Computed values

BaSnO₃ (barium stannate) (Imma, #74), In_Sn, substitution level 1/6
functional: PBEsol
lattice constant a: 5.863 Å
lattice constant b: 8.284 Å
lattice constant c: 5.859 Å
mean distance from the doped site to its 6 nearest neighbours: 2.135 Å
change in volume per atom: 1.546 %

HfNi4Au (F-43m), Li substituting for Ni, 1 in 16
functional: r2SCAN
lattice constant a: 6.753 Å
mean distance from the doped site to its 6 nearest neighbours: 2.388 Å
change in volume per atom: 0.187 %

Zr₆CuSb₂ (P6̄2m, #189)
functional: r2SCAN
lattice constant a: 7.729 Å
lattice constant c: 3.765 Å

CoCuAl₄ (P3m1, #156), Ga_Al (next to 9 Al and 3 Cu), substitution level 1/16
functional: r2SCAN
lattice constant a: 2.758 Å
lattice constant c: 12.56 Å
mean distance from the doped site to its 12 nearest neighbours: 2.738 Å
change in volume per atom: 0.044 %

V₂MoFe (P4/mmm, #123)
functional: r2SCAN
lattice constant a: 4.176 Å
lattice constant c: 2.965 Å

Sc₄Ru₂GaSn (R3̄m, #166), Pb_Sn, substitution level 1/4
functional: r2SCAN
lattice constant a: 4.684 Å
lattice constant c: 23.09 Å
mean distance from the doped site to its 14 nearest neighbours: 3.109 Å
change in volume per atom: 0.461 %

Ta₃MoS₇Se (R3m, #160)
functional: rVV10
lattice constant a: 3.347 Å
lattice constant c: 73.88 Å

LiScSi₂O₆ (C2/c, #15)
functional: HSE06
lattice constant a: 9.805 Å
lattice constant b: 9.005 Å
lattice constant c: 5.366 Å
density: 3.057 g/cm³
mean distance to the nearest neighbour: 1.698 Å
β of the conventional cell: 110.6 °
experiment: a = 9.805, b = 8.949, c = 5.358 Å (powder, 295 K, X-ray diffraction, on the paper's own axes)

MgTe₂ (magnesium ditelluride) (Pnnm, #58), Sb_Te, substitution level 1/32
functional: r2SCAN
lattice constant a: 5.819 Å
lattice constant b: 7.137 Å
lattice constant c: 4.404 Å
mean distance from the doped site to its 4 nearest neighbours: 2.901 Å
change in volume per atom: -0.190 %

CuAl₈, (100)-oriented film, roughly 8 Å in thickness, corresponding to a {110} face of the cubic parent
functional: PBEsol
lattice constant a: 3.943 Å
lattice constant b: 8.413 Å
mean distance to the nearest neighbour: 2.675 Å
height between the outermost atoms: 6.716 Å

PdTeI (P4₂/mmc, #131), Co_Pd, substitution level 1/8
functional: r2SCAN
lattice constant a: 7.946 Å
lattice constant c: 5.690 Å
mean distance from the doped site to its 6 nearest neighbours: 2.575 Å
change in volume per atom: -1.022 %

Re₃As₇ (Im3̄m, #229), Sn_As (next to 1 As and 3 Re), substitution level 1/28
functional: r2SCAN
lattice constant a: 8.818 Å
mean distance from the doped site to its 4 nearest neighbours: 2.691 Å
change in volume per atom: 0.706 %

Ti₄Rh₅Cu (P4/mmm, #123), Ni_Cu, substitution level 1/4
functional: PBEsol
lattice constant a: 3.114 Å
lattice constant c: 14.48 Å
mean distance from the doped site to its 10 nearest neighbours: 2.621 Å
change in volume per atom: -0.113 %

Ti₃W₂Rh (P4/mmm, #123)
functional: r2SCAN
lattice constant a: 3.125 Å
lattice constant c: 9.514 Å
density: 10.98 g/cm³
mean distance to the nearest neighbour: 2.717 Å
mean distance from W to its 8 nearest neighbours: 2.724 Å

V₂Al₃ (P4/m, #83)
functional: r2SCAN
lattice constant a: 6.041 Å
lattice constant c: 3.905 Å
density: 4.260 g/cm³
mean distance to the nearest neighbour: 2.607 Å
shortest distance between two atoms: 2.590 Å

Sb₂Te₃ (antimony telluride) (P3̄m1, #164)
functional: r²SCAN+D3(BJ)
lattice constant a: 4.262 Å
lattice constant c: 10.60 Å
density: 6.238 g/cm³
mean distance to the nearest neighbour: 3.026 Å
mean spacing of the layers: 10.60 Å
experiment: Sb2Te3 (rhombohedral, R-3m): density 6.5 g/cm³